Computed values

rigid-ion Morse (force field) gives wurtzite MgO (space group P63mc) (-1.5% biaxial strain in the (11-20) plane) a volume per atom of 12 Å3/atom. In the lab, unstrained MgO (Fm-3m) shows a volume of 9.34 Å³/atom (296 K, diffraction).

DFT (LDA) predicts that half-Heusler HfPdSn has a volume per atom of 20 Å3/atom. When it is measured, the volume is 20.83 Å³/atom (diffraction).

SevenNet-l3i5 (machine-learned potential) predicts that monoclinic VNb2TaO8 (space group P2/m, No. 10) has a volume per atom of 12 Å3/atom.

DFT-PBEsol predicts that orthorhombic Zr3CN2 (space group Immm, No. 71) has a volume per atom of 12 Å3/atom.